DFT results

| Compound | Symmetry | measured | Functional | Theoretical bandgap energy [eV] |
|---|---|---|---|---|
| Am₂Cl₈Cs₅IS₄ | Immm | - | r2SCAN+rVV10 | 0.6 |
| C12H14Cl2O5S | P-1 | - | DFT-HSE06 | 3.1 |
| B₃Ba₅ClO₉ | C222₁ | - | DFT-HSE06 | 5.3 |
| zirconium nitride chloride | R-3m | band gap = 3.0 eV | DFT-HSE06 | 2.7 |
| neptunium trichloride | Cmcm | - | DFT-HSE06 | 3.4 |
| Na2ThSnSe4 | P2/m | - | r2SCAN+rVV10 | 1.3 |
| Ce₂O₇Ti₂ pyrochlore | - | - | r2SCAN+U | 0.8 |
| F₄GaTl | C2/c | - | DFT-HSE06 | 5.3 |